Formula  Symmetry  Case  Theory  Remark  Result  expt.
orthorhombic NiAuPtFe  Pmmm  -  EAM (force field)  not the ground state  G_Hill 49.79 GPa; VRH Young's modulus 136.8 GPa; Poisson's ratio (Voigt–Reuss–Hill average) 0.374; isotropic aggregate V_P 3.967 km/s; speed of sound (shear waves, polycrystal) 1.778 km/s; Debye characteristic temperature from elastic data 251.7 K  -
tetragonal ZrTiGe₂O₈  I4̄m2  lattice fixed to that of HfZrGe₂O₈  GGA-PBEsol  doubtful  CBM effective mass 3.62 m₀  -
zinc-blende ZnS  F-43m  -  PET-MAD-S 1.6+D3(BJ) (machine-learned potential)  -  V/N 19.3 A^3/atom  volume 19.09 Å³/atom (diffraction)
trigonal SnSi₅C₆  P3m1  +4.5% uniaxial deformation along [0001], cell otherwise fixed  MACE-MPA-0 (machine-learned potential)  -  strain energy per atom 29.49 meV per atom; σ_uniaxial (tensile > 0) 17.41 GPa  -
Cd₂SSe  -  sheet  LDA  doubtful  VBM depth below vacuum 5.06 eV  -
cubic GaPtLi₂  F4̄3m  -  GGA-PBE  -  density of states within about 0.2 eV of the Fermi energy 0.347 states/eV per atom; avg. Fermi velocity v_F 8.494 10⁵ m/s; Drude ħω_p (rms average over x, y and z) 7.214 eV; ρ × λ (directional average) 8.847 10⁻¹⁶ Ω m²  -
tetragonal CSi₉  I4̄  -  GFN1-xTB (tight binding)  -  V/N 19.3 A^3/atom  -
cubic AlF₃  Pm3̄m  biaxially strained by -2% in the (001) plane  r2SCAN+D3(BJ)  -  strain energy per atom 12.68 meV per atom; ⟨σ_∥⟩ (tension positive) -7.599 GPa  -
monoclinic ZnCd₃Se₄  Pm  ε_[100] = +1.6%, uniaxial  Stillinger-Weber (force field)  -  strain energy per atom 1.902 meV per atom; σ_uniaxial (tensile > 0) 1.435 GPa  -
tetragonal LaOI  P4/nmm  -  PBE+D3(BJ)  -  V/N 25.7 A^3/atom  volume 26.12 Å³/atom (diffraction)
monoclinic Zr₂HfN₃  C2/m  under +4.5% shear between [100] and [010]  optB88-vdW  -  density of states within about 0.4 eV of the Fermi energy 0.309 states/eV per atom  -
monoclinic SnCoNa₂O₄  C2/m  biaxially strained by +1% in the (001) plane  GGA-PBE  -  CBM effective mass 0.76 m₀  -
trigonal Mg₃SSeTe  P3m1  under 2 GPa  GW (G0W0@PBE)  -  theoretical bandgap 2.67 eV  -
rhombohedral AlAgS₂  R3m  -  WC  -  heat of formation -0.72 eV/atom  -
rhombohedral Li₄PCl  R3̄m  biaxially strained by -1% in the (0001) plane  GGA-PBEsol  -  lattice parameter along the a axis 4.164 Å; length of lattice vector c 21.25 Å; ρ_calc 1.470 g/cm3; average nearest-neighbor distance 2.436 Å; minimum first-shell distance around P 2.349 Å; longest P–X distance (X = first-shell neighbor) 2.443 Å  -
cubic Zn₃Ta  Pm3̄m  -  GGA-PBEsol  -  lowest zone-center optical phonon frequency (negative if imaginary) 135.7 cm^-1  -
wurtzite AlN  -  ε_[0001] = +0.5%, uniaxial  GW (G0W0@LDA)  -  theoretical smallest valence-to-conduction band gap at the same k-point 5.852 eV  unstrained AlN (wurtzite, P63mc): band gap 6.2 eV (300 K, direct)
orthorhombic Pt₂SiGe  Pmc2₁  biaxially strained by +0.5% in the (001) plane  GGA-PBE  -  longest Pt–X distance (X = first-shell neighbor) 3.003 Å; ε_⊥ (normal to the (001) plane) -0.498 %  -
monoclinic IrTiO₄  P2₁/c  ε_[001] = -1.5%, uniaxial  PET-OMat-S (machine-learned potential)  -  V/N 10.9 A^3/atom  -
orthorhombic La₂OSe₂  Pnma  -  HSE06  -  theoretical smallest valence-to-conduction band gap at the same k-point 2.526 eV  -
orthorhombic CaCsI₂Br  Pmmm  -  GGA-PBEsol  -  average ε_∞ 3.533  -
cubic TiSiO₄  F4̄3m  biaxially strained by +1.5% in the (001) plane  GGA-PBE  -  strain energy per atom 2.364 meV per atom; ⟨σ_∥⟩ (tension positive) 1.267 GPa  -
wurtzite GaN  P6₃mc  -  GGA-PBEsol  -  lowest zone-center optical phonon frequency (negative if imaginary) 136.5 cm^-1  -
orthorhombic TiSi  Cmmm  -3% uniaxial deformation along [001], cell otherwise fixed  GGA-PBEsol  -  density of states within about 0.2 eV of the Fermi energy 0.537 states/eV per atom; strain energy per atom 12.02 meV per atom; σ_uniaxial (tensile > 0) -9.007 GPa  -
Pb2In2O5  Ima2  -  SevenNet-0+D3(BJ) (machine-learned potential)  -  compression modulus 74 GPa  -
monoclinic In₅BP₆  Cm  -  HSE06@PBE  -  theoretical bandgap 1.26 eV  -
tetragonal Pd₂BaAs₂  P4/mmm  -  PET-OMat-S (machine-learned potential)  doubtful: it relaxed to a cell whose proportions differ from the given one's by over 8%  V/N 22.8 A^3/atom  -
monoclinic NbTaN₂  C2/m  ε_[100] = -2.4%, uniaxial  GGA-PBE  doubtful  strain energy per atom 5.776 meV per atom  -
WS₂  -  sheet  GGA-PBEsol  -  VBM depth below vacuum 5.76 eV  -
trigonal Pb₃SeTe₂  P3̄m1  under 3 GPa  HSE06@PBE  -  theoretical bandgap 0.80 eV  -
cubic BaSnO3  Pm-3m  -0.75% uniaxial strain along [110]  GGA-PBE  -  theoretical bandgap 0.70 eV  unstrained BaSnO3 (perovskite, Pm-3m): band gap 3.1 eV
monoclinic TiHfO₄  Pc  -  GGA-PBE  -  heat of formation -3.33 eV/atom  TiHfO4 (orthorhombic alpha-PbO2 type, disordered, Pbcn): formation enthalpy -2034 kJ/mol (powder, 298 K, oxide-melt solution calorimetry with tabulated oxide enthalpies)